{"compound": "TiSiO4", "space_group": "Pmma", "method": "PBE", "remark": "doubtful", "CBM effective mass [m0]": 1.38}
{"compound": "MnI2", "system": "2D sheet, uniaxial Δa/a_0 = -1%, with a the shortest lattice vector", "method": "PBEsol", "net magnetization [Bohr magnetons per atom]": 0.0}
{"compound": "cubic perovskite SrTiO3", "system": "uniaxially strained by +0.8% along [111]", "method": "PBE", "atomic volume [A^3/atom]": 12, "experiment": "unstrained SrTiO3 (Pm-3m): volume = 11.91 Å³/atom (diffraction)"}
{"compound": "NiAs-type IrSn", "space_group": "P63/mmc", "method": "PW91", "remark": "without LO-TO splitting", "maximum zone-center phonon frequency (no LO-TO splitting) [1/cm]": 171}
{"compound": "Cs2SnPbCl3Br3", "space_group": "Pm", "system": "at a pressure of 4.5 GPa", "method": "PBE+D3(BJ)", "directionally averaged hole effective mass (harmonic mean) [m0]": 0.262}
{"compound": "Ba3Mn2Se8", "space_group": "R-3m", "method": "PBEsol", "calculated E_gap [eV]": 0.0}
{"compound": "Sc2YAl3O9", "space_group": "Cmmm", "system": "at 2 GPa", "method": "PBE", "longest center-to-vertex distance in the Al coordination polyhedron [Å]": 1.860, "volume strain ε_V [%]": -1.090}
{"compound": "La3FeAl2O9", "space_group": "Cmmm", "method": "r2SCAN", "remark": "doubtful: the run may have ended in a false, metastable or unconverged electronic or spin state", "density of states N(E) averaged over approximately E_F ± 0.4 eV [states/eV per atom]": 0.146, "near-E_F spin polarization [%]": -78.38, "maximum site-projected spin moment [μB]": 1.580}
{"compound": "Sc5Al2N7", "space_group": "R-3m", "system": "uniaxially strained by +1% along [0001]", "method": "PBE", "a [Å]": 3.114, "lattice parameter c [Å]": 53.68, "mass per unit volume [g/cm³]": 4.164, "⟨d_NN⟩ [Å]": 2.191, "shortest bond length from Sc to its first coordination sphere [Å]": 2.237, "longest center-to-vertex distance in the Sc coordination polyhedron [Å]": 2.238}
{"compound": "AlN", "system": "uniaxially strained by +2% along [0001]", "method": "MEAM (force field)", "E(ε) − E(0) [meV/atom]": 3.196, "uniaxial tensile stress (negative in compression) [GPa]": 5.018}
{"compound": "Cd4SSeTe2", "space_group": "P3m1", "method": "MACE-MPA-0 (machine-learned potential)", "atomic volume [A^3/atom]": 32}
{"compound": "Ca4HfN4", "space_group": "P-1", "system": "+2% (100) biaxial strain", "method": "r2SCAN", "CBM effective mass [m0]": 0.41}
{"compound": "HfGe2Si3N8", "space_group": "Cm", "system": "+0.8% uniaxial strain along [001]", "method": "PBEsol", "E(ε) − E(0) [meV/atom]": 0.714, "uniaxial tensile stress (negative in compression) [GPa]": 3.110}
{"compound": "SeS", "space_group": "P1", "system": "33% unlike-species pairs, P1 ordering", "method": "PBE+D3(BJ)", "relative energy taking the C2 atomic ordering with 100% unlike-species pairs as zero [meV/atom]": -12.48}
{"compound": "wurtzite GaP", "space_group": "P63mc", "system": "-1.5% (0001) biaxial strain", "method": "PBE", "E(ε) − E(0) [meV/atom]": 5.953, "⟨σ_∥⟩ (tension positive) [GPa]": -2.974}
{"compound": "Mg3As2", "space_group": "Pn-3m", "system": "+1.6% biaxial strain in the (001) plane", "method": "r2SCAN", "mass per unit volume [g/cm³]": 3.091, "⟨d_NN⟩ [Å]": 2.689, "shortest bond length from As to its first coordination sphere [Å]": 2.689, "longest center-to-vertex distance in the As coordination polyhedron [Å]": 2.689, "lattice strain perpendicular to the (001) planes [%]": -0.947, "experiment": "unstrained Mg3As2 (Mn2O3 type, Ia-3): density = 3.148 g/cm³"}